Simulation summary

[r²SCAN+D4] Na3TeF (Pm-3m): calculated minimum direct band gap = 3.329 eV
[HSE06] ordered Ge0.25Si0.75 (I-42d), +1.5% uniaxial strain along [100]: calculated minimum direct band gap = 1.104 eV, strain energy = 1.877 meV atom⁻¹, axial stress under uniaxial loading (tensile positive) = 1.955 GPa
[HISS+SOC] K2HgSiS4 (I-42m): calculated minimum direct band gap = 3.244 eV, hole eff. mass (directional harmonic avg.) = 1.420 mₑ
[evGW0@r²SCAN] stannite Cu2HgSiTe4, +0.8% uniaxial strain along [100]: calculated minimum direct band gap = 0.487 eV
[r²SCANh] ordered ScTe0.5Se1.5 (P1), -1.5% biaxial strain in the (010) plane: calculated minimum direct band gap = 1.220 eV
[TPSS] Ga3Al4Sb7 (I-4m2): calculated minimum direct band gap = 0.801 eV
[PBEsol] SiO2 (C2), -2.4% biaxial strain in the (010) plane: calculated minimum direct band gap = 5.748 eV [lab value: unstrained SiO2 (P42/mnm): optical gap = 8.75 eV (single crystal, 290 K, optical absorption threshold)]
[r²SCAN50] Cs2CdS2 (Ibam), +1.6% biaxial strain in the (010) plane, other dimensions held: calculated minimum direct band gap = 5.574 eV
[DSH] BaGeF6 (R-3m): calculated minimum direct band gap = 12.35 eV
[r²SCAN] GeS2 (I-42d), +3% biaxial strain in the (001) plane: calculated minimum direct band gap = 3.178 eV
[MS2] ordered Ga0.2In0.8As0.6P0.4 (R3m), at 3 GPa: calculated minimum direct band gap = 0.271 eV
[LDA] ordered PbZnS1.5Te0.5 (Pm): calculated minimum direct band gap = 1.620 eV
[HSE06] RbCdIrBr4Cl2 (C2), +3.6% biaxial strain in the (100) plane, other dimensions held: calculated minimum direct band gap = 3.344 eV
[HSE06] SiC (Imm2): calculated minimum direct band gap = 2.545 eV [lab value: SiC (cubic, F-43m): smallest direct gap = 6.0 eV (300 K)]
[DSH] layered hexagonal MgMoN2: calculated minimum direct band gap = 2.435 eV
[GAM] Li2LaGaO4 (I-42m), on the lattice of Li2LaAlO4: calculated minimum direct band gap = 3.627 eV
[evGW0@r²SCAN] YAgOS (R-3m): calculated minimum direct band gap = 2.096 eV
[HSE06] gamma-Ge3N4 (Fd-3m), +2% uniaxial strain along [001], other dimensions held: calculated minimum direct band gap = 3.327 eV, axial stress under uniaxial loading (tensile positive) = 7.915 GPa
[HSE06] RhInO4 (P21/c) (remark: doubtful): calculated minimum direct band gap = 0.579 eV
[HSE06] Al3B2As5 (R3m): calculated minimum direct band gap = 1.266 eV
[DD-r²SCANH] Sc2PbSnO6 (R3), +3% biaxial strain in the (0001) plane, other dimensions held: calculated minimum direct band gap = 4.137 eV
[HSE06] SrMg2Bi2 (I4/mmm): calculated minimum direct band gap = 0.527 eV
[DD-r²SCANH] Y2Si2O7 (C2/m), on the lattice of Sc2Si2O7: calculated minimum direct band gap = 8.687 eV
[DD-r²SCANH] YNbO4 (Cmc2_1), on the lattice of LaNbO4: calculated minimum direct band gap = 5.362 eV [lab value: unstrained YNbO4 (C2/c): band gap = 4.1 eV]
[mBEEF] Y3CuZrS7 (P63mc): calculated minimum direct band gap = 2.180 eV
[HSE06+D3] N (Cmcm), +3% uniaxial strain along [010], other dimensions held: calculated minimum direct band gap = 9.659 eV, strain energy = -0.781 meV atom⁻¹, axial stress under uniaxial loading (tensile positive) = 0.173 GPa [lab value: N2 (Pa-3): optical gap = 8.5 eV (film, 6 K, VUV absorption)]
[rVV10] HfZrPtS6 (Cm): calculated minimum direct band gap = 1.143 eV
[optB88-vdW] 3R-MoS2: calculated minimum direct band gap = 1.692 eV
[LDA] HfSnS4 (P3m1), +3% uniaxial strain along [1-100]: calculated minimum direct band gap = 1.644 eV
[GW (G₀W₀@HSE06)] Cs5AuO2Se (P4/mmm), on the lattice of Cs5AuO2Te: calculated minimum direct band gap = 2.503 eV
[GW (G₀W₀@HSE06)] AlAsO4 (Cmcm), on the lattice of AlPO4: calculated minimum direct band gap = 6.975 eV
[HSE06] ordered Na2PtSTe0.5Se0.5 (Cm): calculated minimum direct band gap = 2.316 eV, hole eff. mass (directional harmonic avg.) = 0.868 mₑ